First-principles data

We ran r2SCAN on SiSSe in I212121, no. 24 and found that its crystal density is 3.159 g/cc, its mean nearest-neighbour (NN) spacing is 2.190 Å, its a-axis length is 5.617 Å, its b is 5.823 Å, its c-axis lattice parameter is 8.944 Å and its avg. NN distance at the Si site (4 neighbors) is 2.212 Å. In the lab, SiSSe (phase not stated) shows a density of 2.67 g/cm³ (orthorhombic, shock-synthesised, X-ray density).
We ran r2SCAN-L on Cs2ScInI4Br2 in P-1, no. 2 and found that its calculated Eg is 2.08 eV.
We ran r2SCAN+rVV10 on manganese tin sulfide (MnSnS4) in P2/m, no. 10 (+4.5% shear strain between [010] and [001]) and found that its mean nearest-neighbour (NN) spacing is 2.398 Å, its shortest center-to-vertex distance in the Sn coordination polyhedron is 2.506 Å and its longest Sn–neighbour distance in the first coordination sphere is 2.572 Å.
When MoNi2 intermetallic in Fd-3m, no. 227 (on the lattice of NbNi2) is calculated with PET-OMat-S (machine-learned potential), the lowest optical-branch frequency at the BZ center (negative for an imaginary mode) is 96.57 cm^-1.
We ran optB88-vdW on HfZrS2Se2 in Cm, no. 8 (+3% uniaxial strain along [010]) and found that its atomic volume is 24.3 Å³/atom.
We ran PET-MAD-S 1.6 (machine-learned potential) on Sc2SbS in P-6m2 and found that its B0 is 79 GPa.
When silicon tetrachloride (SiCl4) in C2/c, no. 15 (at 3 GPa) is calculated with B3PW91, the calculated Eg is 7.49 eV.
When L12 VPd3 is calculated with r2SCAN (remark: doubtful), the density of electronic states g(E) within roughly 0.4 eV on either side of the Fermi level is 0.959 states/eV per atom.
When manganese bismuth oxide (MnBi2O6) in P-31m, no. 162 is calculated with PBEsol (remark: not the ground state), the elastic tensor component C13 is 119.8 GPa, the elastic tensor component C33 is 181.5 GPa, the elastic tensor component C44 is 93.41 GPa, the highest Γ-point phonon frequency of the simulation cell is 494.8 cm^-1, the maximum atom-resolved spin moment is 2.357 Bohr magnetons and the polycrystalline Poisson's ratio ν (Hill average) is 0.339.
We ran HSE06+D3(BJ) on 1T-hafnium disulfide (+4.5% shear strain between [1-100] and [11-20]) and found that its calculated Eg is 1.75 eV. Experimentally, unstrained HfS2 (1T layered, P-3m1) has a band gap of 2.0 eV.
When B2PSb in R3m, no. 160 is calculated with HISS+SOC, the calculated smallest valence-to-conduction band gap at the same k-point is 2.101 eV.
When TaZnAl2 in I-4m2 is calculated with HISS, the lowest optical-branch frequency at the BZ center (negative for an imaginary mode) is 143.6 cm^-1.